r2SCANh predicts that C15 Laves phase CeIr$_2$ has a lattice parameter a of 7.634 Å. As measured, CeIr2 (Fd-3m) has a = 7.571 Å (C15 Cu2Mg type).
PBEsol gives zircon TbVO$_4$ a lattice parameter a of 7.141 Å and a lattice parameter c of 6.250 Å. Experiment gives it a = 7.15, c = 6.31 Å (diffraction).